CdSiO3 (C2/m) by DFT-PBEsol -> volume 10.8 Å³/atom; vs measured: CdSiO3 (P21/c): volume = 12.62 Å³/atom (293 K, diffraction)
CuGaCl4 (Cmmm), at 6 GPa by DFT-PBEsol (remark: doubtful) -> harmonic mean of the directional hole effective masses 1.885 m₀
Ge2Sc2Se5 (#164) by rev-vdW-DF2 -> theoretical electronic band gap 0.81 eV
boron monoarsenide (#194) by rev-vdW-DF2 -> D_calc 3.909 g/cc, avg. NN distance rNN 1.956 Å, unit-cell parameter a 3.388 Å, c-axis length 7.325 Å, average nearest-neighbor distance at the 3-coordinate As site 1.956 Å; vs measured: BAs (zincblende, F-43m): density = 5.22 g/cm³ (300 K)
Ga2AlBN4 (#156) by GW (G0W0 from PBE) -> theoretical minimum vertical band gap 4.430 eV
SiGe (#44), +0.5% biaxial strain in the (010) plane by vdW-DF2 -> theoretical electronic band gap 0.68 eV; vs measured: Si0.5Ge0.5 (alloy, amorphous): optical gap = 1.43 eV (film, hydrogenated a-Si,Ge:H, about 50 at.% Ge, magnetron sputtered, Tauc plot)
cesium hexafluorostannate(IV) (#225) by DFT-PBEsol -> frequency of the lowest Γ-point optical mode (negative values denote imaginary frequencies) 31.50 cm-1, ε∞ (isotropic average) 2.134, zero-frequency electronic refractive index (directional average) 1.461, double refraction (ne − no) 0.000
Sr2ZrTiO6 (#123) by RPBE -> theoretical minimum vertical band gap 2.148 eV
LiCrIrO4 (P4322) by PBE+U -> net magnetization 0.00 Bohr magnetons per atom
SnGeSe4 (#164), +2% biaxial strain in the (0001) plane by DFT (LDA) -> density of states N(E) averaged over approximately EF ± 0.2 eV 0.194 states/eV per atom
CuPt-ordered Ga2PAs by HSEsol -> theoretical electronic band gap 1.85 eV; vs measured: Ga2PAs (alloy, F-43m): band gap = 2.0 eV (300 K)
lanthanum yttrium sulfide (#156), +2.4% uniaxial strain along [0001] by DFT-PBE -> volume 25.4 Å³/atom